Simulation summary

With rev-vdW-DF2, we obtain for α-bismuth selenide (+1% [11-20] uniaxial strain) a volume of 29 Å³ per atom. When unstrained Bi2Se3 (R-3m) is measured, the volume is 28.38 Å³/atom (diffraction).
Calculations on strontium titanate (Amm2, no. 38) (lattice parameters set to BaTiO3 values) with MGGAC yield a theoretical E_g (direct) of 3.554 eV. In the lab, unstrained SrTiO3 (cubic perovskite) shows a smallest direct gap of 3.75 eV (298 K, Gamma-Gamma).
With PBEsol+D3(BJ)-ATM, we obtain for Cd6S2Se3Te (Cm, no. 8) (remark: doubtful: it includes the strain energy of another functional's geometry) an E_form of -0.5 eV/atom.
Calculations on Cu2HgGeSeTe3 (Cm, no. 8) (+2.4% (001) biaxial strain) with SCAN+rVV10 yield a density of states within about 0.2 eV of the Fermi energy of 0.074 states/eV per atom.
With HISS, we obtain for Ru4CoAu4 (I4/mmm, no. 139) (-2.4% (100) biaxial strain) a theoretical bandgap energy of 0.0 eV.
Calculations on a freestanding sheet of Pb2SeTe with DFT-LDA (remark: doubtful) yield a directionally averaged hole effective mass (harmonic mean) of 0.110 m0.
Calculations on Cu2Al (C2/c, no. 15) with r2SCAN meta-GGA yield a volume of 12 Å³ per atom.
Calculations on Ba2BiNbO6 (P-1, no. 2) with SevenNet-0 (machine-learned potential) yield a lowest zone-centre optic mode frequency (negative when imaginary) of 36.62 cm-1.